DFT results

formula & space group & system & method & remark & result & lab value \\
\hline
CuGaS2 & P4/mmm & - & PBEsol & - & lattice constant a 3.537 Å; lattice constant c 4.938 Å; density 5.305 g/cm³; mean distance to the nearest neighbour 2.469 Å; mean distance from S to its 6 nearest neighbours 2.490 Å & CuGaS2 (chalcopyrite, I-42d): density 4.35 g/cm³ \\
Ga$_2$PBi & R3m & (11$\bar{2}$0) surface, thickness t = 8.4 Å & MACE-MPA-0 (machine-learned potential) & - & surface energy 0.33 J/m2 & - \\
chromium tantalum oxide (CrTaO$_4$) & Cmmm & - & PBEsol & - & lattice constant a 6.448 Å; lattice constant b 6.555 Å; lattice constant c 3.039 Å; density 7.678 g/cm³; mean distance to the nearest neighbour 1.974 Å; shortest distance between two atoms 1.970 Å & - \\
α-GeSe & Pnma & 2D slab, 2L & r²SCAN+rVV10 & - & theoretical band gap 1.29 eV & GeSe (Pnma): band gap 1.26 eV (nanostructure, 4 layers, diffuse reflectance) \\
rhombohedral RbLaS₂ & R-3m, #166 & La-site Lu (Lu(La)), 1/7 substitution & r2SCAN & - & substitution energy 0.51 eV & - \\
Cd5SSe2Te2 & Cm & - & Stillinger-Weber (force field) & - & elastic Debye temperature 230.7 K & - \\
In8SbPAs6 & Cm & - & PET-MAD-S 1.6 (machine-learned potential) & - & formation energy -0.35 eV/atom & - \\
BeCd4Se2Te3 & Cm & - & PET-OMAD-S (machine-learned potential) & - & formation energy -0.44 eV/atom & - \\
PbSiGe$_2$ & R3m & neutral Pb vacancy defect, cell size N$_{atoms}$ = 28 & revPBE & - & density of states within about 0.4 eV of the Fermi level 0.261 states/eV per atom & - \\
AlGa$_3$N$_2$As$_2$ & Cmm2 & neutral Ga vacancy defect (site 2 of 2), relative to the pure elements, supercell of 32 atoms & revPBE+D3(BJ) & doubtful: it includes the strain energy of another functional's geometry & formation energy 1.46 eV & - \\
platinum nickel telluride (PtNiTe$_2$) & P$\bar{3}$m1 & neutral Pt-on-Ni antisite defect, cell size N$_{atoms}$ = 36 & PBE & - & mean outward shift of the defect site's first shell of neighbours 0.070 Å; largest shift of a host atom 0.095 Å & - \\
AlN & - & sheet & PBE+D3(BJ) & - & ionization energy 5.32 eV & - \\
gallium aluminum arsenide (Ga$_2$AlAs$_3$) & Imm2 & (100) surface, thickness t = 10.2 Å & PBEsol+D3(BJ) & - & electron affinity 4.19 eV & - \\
NiLiOS & P3m1 & (11$\bar{2}$0) surface, thickness t = 6.0 Å & BLYP & - & density of states within about 0.2 eV of the Fermi level 0.697 states/eV per atom & - \\
ordered Ga$_{0.5}$Al$_{0.5}$As & Pmn2$_1$ & (110) surface, thickness t = 10.8 Å & LDA & doubtful: it includes the strain energy of another functional's geometry & surface energy 1.18 J/m2 & - \\
scandium tantalum niobium oxide (Sc$_2$TaNbO$_8$) & Cmmm & (010) surface, thickness t = 10.4 Å & r²SCAN+D3(BJ)-ATM & - & ionization energy 7.33 eV & - \\